Computed values

formula  space group  case  method  remark  result  experiment
Fe5Co2Ni3  P2/m, No. 10  (110) slab, 8.5 Å film  PBEsol  -  magnetization M 1.84 μ_B/atom  -
GeBiSbTe4  -  neutral Ge vacancy in a sheet, 28-atom cell  PBE  doubtful  work function φ 4.60 eV  -
MnFe2Co2Ni7  P2/m, No. 10  -  PBEsol  -  theoretical energy band gap 0.00 eV  -
Ga3AsSb2  Cmc2_1, No. 36  (110) slab, 4.1 Å film  PBEsol  -  surface energy 0.45 J m-2  -
Ga2Al3P2As3  Imm2, No. 44  (100) slab, 5.9 Å film  TPSS  -  conduction band minimum below the vacuum level 5.04 eV  -
chalcopyrite AgGaS2  I-42d  (110) surface, 18.0 Å film  r2SCAN+D4  -  conduction band minimum below the vacuum level 4.23 eV  -
LaYO3  P-3m1  (11-20) surface, 7.5 Å film  PBE  -  ionization potential (IP) 3.84 eV  -
TaWGe2Si2  C2/m, No. 12  -  PBEsol  -  mean density of states in a window of roughly ±0.2 eV centred on E_F 0.267 states/eV per atom  -
Bi4S5Te  C2/m, No. 12  -  revTPSS  doubtful: it includes the strain energy of another functional's geometry  ΔH_f -0.30 eV atom⁻¹  -
Ga3PAsSb  P3m1  -  MACE-MPA-0 (machine-learned potential)  -  lowest ω_opt(Γ) (< 0 if imaginary) 45.38 1/cm  -
MoN  -  slab cut parallel to the (11-20) plane, about 9 Å thick, with W for the outermost Mo  r²SCAN  -  mean density of states in a window of roughly ±0.2 eV centred on E_F 0.586 states/eV per atom  -
Au2Cu  P-3m1, No. 164  -  LDA  doubtful: it includes the strain energy of another functional's geometry  ΔH_f 0.01 eV atom⁻¹  -
θ-Al2O3  C2/m  (001) surface, 11.0 Å film  PBEsol  doubtful: it includes the strain energy of another functional's geometry  surface energy 1.97 J m-2  Al2O3 (phase not stated): mean surface energy 0.905 J/m² (polycrystal)
BaAg2As2  I4/mmm  -  PET-MAD-S 1.6 (machine-learned potential)  -  volume 23.5 Å³/atom  volume 23.02 Å³/atom (295 K, diffraction)
t-HfO2  -  (100) slab, 7.1 Å film  HSE06@PBE  -  theoretical direct band gap 5.555 eV  bulk HfO2 (monoclinic, P21/c): smallest direct gap 5.61 eV (powder, 300 K, diffuse reflectance)
cubic Na2S  -  (111) slab, 15.1 Å film  r²SCAN  -  surface energy 0.30 J m-2  -
Co2NiSi6  I4/mmm  (100) surface, 5.6 Å film  PBEsol  -  average nearest-neighbor distance 2.284 Å; vertical distance between the film's topmost and bottommost nuclei 3.752 Å; shortest interatomic distance 2.263 Å  -
Ta3SbO10  Pm, No. 6  neutral native oxygen interstitial, 28-atom cell  HSE06  -  theoretical widest DOS gap near the Fermi level E_F 3.540 eV; theoretical energy gap between occupied and unoccupied states 3.540 eV  -
TaAs  I41md  (100) surface, 6.8 Å film  PBE  doubtful: it includes the strain energy of another functional's geometry  surface energy 2.16 J m-2  -
ZrS2  -  two-dimensional (2D) nanosheet  PBE  -  cell length a 3.684 Å; average nearest-neighbor distance 2.574 Å; thickness between the outermost atoms 2.899 Å; mean nearest-neighbour (NN) distance of sulfur for a coordination number of 3 2.574 Å  -
WSSe  Cm  sheet, 1 layer  LDA  -  theoretical energy band gap 1.87 eV  WSSe (P3m1): optical gap 1.84 eV (film, 1 layer, photoluminescence band centre)
Pb3STe2  P-3m1  -  PBEsol  doubtful: it includes the strain energy of another functional's geometry  ΔH_f -0.41 eV atom⁻¹  -
InGaNAs  P3m1, No. 156  (11-20) slab, 3.7 Å film  r²SCAN  -  conduction band minimum below the vacuum level 3.76 eV  -
pyrite-type CdS2  Pa-3  (001) surface, 6.3 Å film  CHGNet 0.3.0+D3(BJ) (machine-learned potential)  -  surface energy 0.36 J m-2  -
Pd7Se2  P2_1/c, No. 14  (010) slab, 5.3 Å film  LDA  doubtful: it includes the strain energy of another functional's geometry  surface energy 1.34 J m-2  -
Sc2ZrAs2Se2  Pmmm, No. 47  neutral vacancy on the arsenic sublattice (6-fold site), 28-atom cell  PBEsol  -  mean outward NN displacement Δr around the defect 0.033 Å; greatest distance moved by any host atom 0.075 Å  -
InGa2PSb2  I-4m2, No. 119  (100) slab, 6.4 Å film  PBEsol  -  surface energy 0.55 J m-2  -
HgZn5Te6  Cm, No. 8  -  PBEsol+D3  -  hole effective mass (harmonic mean over directions) 0.157 m_0  -
Li2Si  R-3m, No. 166  neutral vacancy on the lithium sublattice (11-fold site), 24-atom cell  PBEsol  -  mean density of states in a window of roughly ±0.4 eV centred on E_F 0.180 states/eV per atom  -
rhombohedral GeTe  -  (11-20) slab, 6.2 Å film  BLYP  -  ionization potential (IP) 4.48 eV  -
Nb5VN3  Cm, No. 8  -  PBE  -  mean density of states in a window of roughly ±0.2 eV centred on E_F 0.455 states/eV per atom  -
MgO  Fm-3m  -  PBE+D3  -  volume 9.5 Å³/atom  volume 9.35 Å³/atom (300 K, diffraction)